ordered Zn0.5Mg0.5Se0.25Te0.75 (space group R3m, rhombohedral), -2% [11-20] uniaxial strain by DFT (PBEsol) -> volume 28.6 Å³/atom
B8 BeS by r2SCAN+D3(BJ) -> volume 12.1 Å³/atom
Zr2PbGeS6Se2 (space group Cm) by r2SCAN+D3(BJ) -> mean electron mass 0.61 m_e
Pt3S2Se4 (space group P3m1, trigonal) by HISS -> calculated band gap 0.58 eV
ordered AlP0.4As0.6 (space group R3m, rhombohedral) by DFT (PBEsol) -> volume 21.9 Å³/atom
SrCO3 (space group R3m, rhombohedral) by BEEF-vdW (remark: without LO-TO splitting) -> top optical phonon 1391 cm-1; vs experiment: SrCO3 (Pnma): highest zone-centre phonon = 1546 cm⁻¹ (298 K, Raman spectroscopy)
HfTi2SnC4 (space group P3m1, trigonal) by HSE06 hybrid DFT -> calculated band gap 1.47 eV
Sr2AsBr (space group R-3m), +3.6% biaxial strain in the (0001) plane by DFT (PBEsol) (remark: without LO-TO splitting) -> top optical phonon 144 cm-1
Sn5CdS6 (space group C2/m, monoclinic) by PET-OMAD-S (machine-learned potential) -> lowest optical phonon at the zone centre (negative if imaginary) 49.80 cm⁻¹
Ba2IrZnN (space group P4/mmm, tetragonal) by SevenNet-l3i5 (machine-learned potential) -> energy of formation -0.31 eV/atom
SrZn2Cl4F2 (space group C2/m, monoclinic) by r2SCAN meta-GGA -> volume 21.5 Å³/atom
BaSrPtCl (space group P21/m) by DFT (PBEsol) -> volume 29.5 Å³/atom
MgCd2Zn3Se6 (space group P3m1) by mBJ -> hole mass (harmonic mean over directions) 0.593 m_e
ScRu2P2 (space group I4/mmm, tetragonal) by DFT (PBEsol) -> elastic constant C33 343.9 GPa, elastic constant C44 71.10 GPa, Drude plasma energy (mean over directions) 4.414 eV, Drude plasma energy (in the basal plane) 3.934 eV, Drude plasma energy (along c) 5.245 eV, resistivity times mean free path, ρλ (mean over directions) 14.86 10⁻¹⁶ Ω m²
TiTe2 (space group P63/mmc) by HSE06 hybrid DFT -> density of states within about 0.2 eV of the Fermi level 0.233 states/eV per atom
Sr2Al3Sn (space group R-3m, rhombohedral) by DFT-LDA -> volume 23.3 Å³/atom